At the HSE06 level, Al6Cu5 (Immm) (at the lattice parameters of Pt5Al6) shows a density of electronic states g(E) within roughly 0.4 eV on either side of the Fermi level of 0.253 states/eV per atom.
According to PBEsol, Hf2MgB6 (P6/mmm) (at the lattice parameters of MgTi2B6) has a stiffness matrix element C33 of 611.5 GPa, a stiffness matrix element C44 of 290.7 GPa, a Poisson's ratio from the Hill-averaged bulk and shear moduli of 0.176, a polycrystalline P-wave velocity of 8.621 km s⁻¹, a transverse acoustic velocity vT in polycrystalline form of 5.404 km s⁻¹ and an elastic Debye temperature θD of 863.0 K.
At the rMS-RPBEl level, AlFe3Ge2 (P6/mmm) (antiferromagnetic order between adjacent (0001) planes) (remark: doubtful: it includes the strain energy of another functional's geometry) shows an energy relative to the ferromagnetically initialized state of -13.50 meV per Fe atom.
According to r²SCAN, VFe (P4/nmm) (remark: doubtful) has a magnetic moment per atom of 0.72 μ_B/atom. In experiments on VFe (Pm-3m), the net moment is 0.41 μB/atom (roughly).
According to PBEsol, K2LiGaF6 (Fm-3m) has an a of 7.942 Å, a mass density of 3.565 g/cc and an average distance from each atom to its closest neighbor of 2.103 Å. Measurements on it find a = 7.97 Å (powder X-ray diffraction).
At the MACE-MPA-0 (machine-learned potential) level, CrV2Ti (Fm-3m) shows a lowest optical-branch frequency at the BZ center (negative for an imaginary mode) of 166.2 1/cm.
According to TM, Fe2ZrSr3O9 (P4/mmm) has a calculated Eg of 0.00 eV.
According to HSE06+D3, C18H12N4 (P-1) (at 2 GPa) has an effective mass of electrons of 0.93 mₑ.